NbMo2Al in P4/mmm was studied in PBEsol, where its ρ_calc equals 8.203 g cm⁻³, its ⟨dNN⟩ equals 2.703 Å, its cell length a equals 3.322 Å, its c lattice constant equals 5.718 Å and its avg. NN distance at the Mo site (14 neighbors) equals 2.930 Å.

LaScP2 in P4/mmm was studied in PBEsol, where its ρ_calc equals 4.486 g cm⁻³, its ⟨dNN⟩ equals 2.818 Å, its La–neighbour distance averaged over the 6 closest atoms equals 2.833 Å and its Sc–neighbour distance averaged over the 6 closest atoms equals 2.833 Å.

Li8SeS3 in Pm-3m was studied in PBEsol, where its ρ_calc equals 2.038 g cm⁻³, its ⟨dNN⟩ equals 2.471 Å, its cell length a equals 5.728 Å, its S–neighbour distance averaged over the 8 closest atoms equals 2.467 Å and its Se–neighbour distance averaged over the 8 closest atoms equals 2.523 Å.

Experiment gives ZrOs (Pm-3m) a = 3.263 Å (diffraction). Within PBEsol, ZrOs in Pm-3m is found to have a ρ_calc of 13.65 g cm⁻³, a ⟨dNN⟩ of 2.812 Å, a cell length a of 3.247 Å and an avg. NN distance at the Zr site (8 neighbors) of 2.812 Å.

As measured, NbB2 (P6/mmm) has a density of 6.97 g/cm³ (hexagonal) and a = 3.089, c = 3.3 Å (ε, AlB2 type). AlB2-type NbB2 in P6/mmm was studied in PBEsol, where its ρ_calc equals 6.968 g cm⁻³, its ⟨dNN⟩ equals 2.001 Å, its cell length a equals 3.096 Å, its c lattice constant equals 3.288 Å and its avg. NN distance at the Nb site (12 neighbors) equals 2.429 Å.

Experiment gives AgBr (Fm-3m) a density of 6.47 g/cm³ (single crystal, 293 K) and a = 5.77 Å (fcc). rock salt silver bromide in Fm-3m was studied in r2SCAN, where its ρ_calc equals 6.449 g cm⁻³, its ⟨dNN⟩ equals 2.891 Å, its cell length a equals 5.783 Å and its avg. NN distance at the Br site (6 neighbors) equals 2.891 Å.

In experiments on PtAl (P213), the density is 12.8 g/cm³ (X-ray). PtAl in R-3m was studied in PBEsol, where its ρ_calc equals 12.56 g cm⁻³, its ⟨dNN⟩ equals 2.622 Å, its cell length a equals 2.897 Å, its c lattice constant equals 12.12 Å and its avg. NN distance at the Al site (12 neighbors) equals 2.760 Å.

Experiment gives Rb (Im-3m) a density of 1.53 g/cm³ (at STP) and a = 5.62 Å (bcc, equilibrium value at absolute zero). Rb in Im-3m was studied in PBEsol, where its ρ_calc equals 1.647 g cm⁻³, its ⟨dNN⟩ equals 4.819 Å, its cell length a equals 5.565 Å and its avg. NN distance at the Rb site (8 neighbors) equals 4.819 Å.

As measured, unstrained ZrC (Fm-3m) has a density of 6.7 g/cm³ (theoretical density). Within PBEsol, rock-salt ZrC in Fm-3m (+3% uniaxial strain along [110]) is found to have a ρ_calc of 6.624 g cm⁻³, a ⟨dNN⟩ of 2.323 Å, a shortest center-to-vertex distance in the Zr coordination polyhedron of 2.323 Å, a largest Zr–ligand distance in the first coordination shell of 2.361 Å and a strain averaged over the two transverse directions of -0.624 %.

In the lab, Ca3AsCl3 (Pm-3m) shows a = 5.76 Å. Ca3AsCl3 in Pm-3m was studied in PBEsol, where its ρ_calc equals 2.716 g cm⁻³, its ⟨dNN⟩ equals 2.846 Å, its cell length a equals 5.691 Å and its avg. NN distance at the As site (6 neighbors) equals 2.846 Å.

Within PBEsol, Zn4TeO3 in P-43m is found to have a ρ_calc of 6.036 g cm⁻³, a ⟨dNN⟩ of 2.103 Å, a cell length a of 4.936 Å, a Te–neighbour distance averaged over the 4 closest atoms of 2.461 Å and an O–neighbour distance averaged over the 4 closest atoms of 2.052 Å.

Measurements on unstrained Mg2Si (cubic, Fm-3m) find a density of 1.94 g/cm³ (298 K). Within r2SCAN, Mg2Si (magnesium silicide) in Fm-3m (+0.5% equibiaxial strain in (110)) is found to have a ρ_calc of 1.994 g cm⁻³, a ⟨dNN⟩ of 2.742 Å, a shortest center-to-vertex distance in the Mg coordination polyhedron of 2.742 Å, a largest Mg–ligand distance in the first coordination shell of 2.753 Å and a perpendicular strain ε⊥ along the (110) normal of -0.191 %.

Measurements on Ge (P63/mmc) find a = 3.986, c = 6.577 Å (nanostructure, synchrotron X-ray diffraction). Measurements on Ge (cubic, Fd-3m) find a density of 5.33 g/cm³ (298 K). Within PBEsol, hexagonal-diamond germanium in P6_3/mmc is found to have a ρ_calc of 5.300 g cm⁻³, a ⟨dNN⟩ of 2.451 Å, a cell length a of 3.996 Å, a c lattice constant of 6.582 Å and an avg. NN distance at the Ge site (4 neighbors) of 2.454 Å.

Ga2AlAs3 in I-4m2 was studied in PBEsol, where its ρ_calc equals 4.750 g cm⁻³, its ⟨dNN⟩ equals 2.455 Å, its cell length a equals 4.015 Å, its c lattice constant equals 16.97 Å and its avg. NN distance at the Ga site (4 neighbors) equals 2.455 Å.

When unstrained LiF (NaCl type, Fm-3m) is measured, the density is 2.64 g/cm³. Within PBEsol, LiF in Fm-3m (+0.5% uniaxial strain along [001]) is found to have a ρ_calc of 2.673 g cm⁻³, a ⟨dNN⟩ of 2.001 Å, a shortest center-to-vertex distance in the Li coordination polyhedron of 2.001 Å, a largest Li–ligand distance in the first coordination shell of 2.013 Å and a strain averaged over the two transverse directions of -0.130 %.

As measured, TaC (Fm-3m) has a density of 14800 kg/m³, or 14.8 g/cm³ (rock salt) and a = 4.45 Å. Within PBEsol, rock salt tantalum carbide is found to have a ρ_calc of 14.64 g cm⁻³, a ⟨dNN⟩ of 2.220 Å, a cell length a of 4.440 Å and an avg. NN distance at the Ta site (6 neighbors) of 2.220 Å.

Ta2NbRu3 in P4/mmm was studied in PBEsol, where its ρ_calc equals 13.46 g cm⁻³, its ⟨dNN⟩ equals 2.684 Å, its cell length a equals 3.040 Å, its c lattice constant equals 10.12 Å and its avg. NN distance at the Ta site (8 neighbors) equals 2.680 Å.

Measurements on YOs2Si2 (I4/mmm) find a = 4.135 Å (diffraction). Within PBEsol, YOs2Si2 in I4/mmm is found to have a ρ_calc of 10.64 g cm⁻³, a ⟨dNN⟩ of 2.536 Å, a cell length a of 4.123 Å, a c lattice constant of 9.650 Å and an avg. NN distance at the Os site (4 neighbors) of 2.379 Å.

NbMo in Pm-3m was studied in PBEsol, where its ρ_calc equals 9.626 g cm⁻³, its ⟨dNN⟩ equals 2.766 Å, its cell length a equals 3.194 Å and its avg. NN distance at the Nb site (8 neighbors) equals 2.766 Å.

When TaB2 (P6/mmm) is measured, the density is 12.58 g/cm³ and a = 3.09, c = 3.24 Å (C32). hexagonal tantalum diboride was studied in PBEsol, where its ρ_calc equals 12.42 g cm⁻³, its ⟨dNN⟩ equals 1.995 Å, its cell length a equals 3.086 Å, its c lattice constant equals 3.285 Å and its avg. NN distance at the Ta site (12 neighbors) equals 2.423 Å.

Experimentally, unstrained Nb3Sb (β-W, Pm-3n) has a density of 9.126 g/cm³. Nb3Sb in Pm-3n (uniaxially strained by -3.6% along [001]) was studied in PBEsol, where its ρ_calc equals 9.422 g cm⁻³, its ⟨dNN⟩ equals 2.654 Å, its shortest center-to-vertex distance in the Nb coordination polyhedron equals 2.524 Å, its largest Nb–ligand distance in the first coordination shell equals 3.219 Å and its strain averaged over the two transverse directions equals 0.975 %.

Experimentally, HGaO2 (orthorhombic, Pnma) has a density of 5.2 g/cm³. beta-HGaO2 in Pmn2_1 was studied in PBEsol, where its ρ_calc equals 5.444 g cm⁻³, its ⟨dNN⟩ equals 1.380 Å, its cell length a equals 2.970 Å, its lattice parameter b equals 4.304 Å, its c lattice constant equals 4.903 Å and its avg. NN distance at the Ga site (6 neighbors) equals 2.004 Å.

When PtCu (hongshiite, R-3m) is measured, the density is 15.63 g/cm³. Within PBEsol, PtCu in P-6m2 is found to have a ρ_calc of 15.97 g cm⁻³, a ⟨dNN⟩ of 2.643 Å, a cell length a of 2.697 Å, a c lattice constant of 4.270 Å and an avg. NN distance at the Pt site (12 neighbors) of 2.670 Å.

Within PBEsol, TaRhRu2 in P4/mmm is found to have a ρ_calc of 14.13 g cm⁻³, a ⟨dNN⟩ of 2.714 Å, a cell length a of 3.838 Å, a c lattice constant of 3.877 Å and an avg. NN distance at the Ru site (12 neighbors) of 2.723 Å.

ordered Cd0.5Hg0.5S in P3m1 was studied in PBEsol, where its ρ_calc equals 6.220 g cm⁻³, its ⟨dNN⟩ equals 2.534 Å, its cell length a equals 4.150 Å, its c lattice constant equals 6.751 Å and its avg. NN distance at the Hg site (4 neighbors) equals 2.546 Å.

Y2TlAg in Fm-3m was studied in PBEsol, where its ρ_calc equals 8.246 g cm⁻³, its ⟨dNN⟩ equals 3.176 Å, its cell length a equals 7.335 Å, its Tl–neighbour distance averaged over the 8 closest atoms equals 3.176 Å and its Ag–neighbour distance averaged over the 8 closest atoms equals 3.176 Å.

Within PBEsol, CaAl2S4 (calcium thioaluminate) in I-4 is found to have a ρ_calc of 2.396 g cm⁻³, a ⟨dNN⟩ of 2.335 Å, a cell length a of 6.281 Å, a c lattice constant of 7.809 Å and an avg. NN distance at the Ca site (4 neighbors) of 2.824 Å.

Measurements on LuRh3B (Pm-3m) find a = 4.12 Å (diffraction). LuRh3B in Pm-3m was studied in PBEsol, where its ρ_calc equals 11.73 g cm⁻³, its ⟨dNN⟩ equals 2.231 Å, its cell length a equals 4.121 Å and its avg. NN distance at the Lu site (12 neighbors) equals 2.914 Å.

Experiment gives RuHf (Pm-3m) a = 3.233 Å (diffraction). Within PBEsol, CsCl-type RuHf is found to have a ρ_calc of 14.14 g cm⁻³, a ⟨dNN⟩ of 2.773 Å, a cell length a of 3.202 Å and an avg. NN distance at the Hf site (8 neighbors) of 2.773 Å.

In the lab, HgAl2Se4 (I-4) shows a = 5.7, c = 10.7 Å. In the lab, HgAl2Se4 (spinel, Fd-3m) shows a density of 6.06 g/cm³ (metastable high-pressure phase, X-ray density). Within PBEsol, defect chalcopyrite HgAl2Se4 is found to have a ρ_calc of 5.339 g cm⁻³, a ⟨dNN⟩ of 2.444 Å, a cell length a of 5.737 Å, a c lattice constant of 10.78 Å and an avg. NN distance at the Hg site (4 neighbors) of 2.658 Å.

Experimentally, Au2Na (Fd-3m) has a = 7.81 Å (Cu2Mg type (C15)). Au2Na in Fd-3m was studied in PBEsol, where its ρ_calc equals 11.68 g cm⁻³, its ⟨dNN⟩ equals 2.915 Å, its cell length a equals 7.797 Å and its avg. NN distance at the Na site (16 neighbors) equals 3.269 Å.

ordered K0.75Li1.25S in P-43m was studied in PBEsol, where its ρ_calc equals 1.717 g cm⁻³, its ⟨dNN⟩ equals 2.718 Å, its cell length a equals 6.471 Å, its Li–neighbour distance averaged over the 4 closest atoms equals 2.755 Å and its K–neighbour distance averaged over the 4 closest atoms equals 2.902 Å.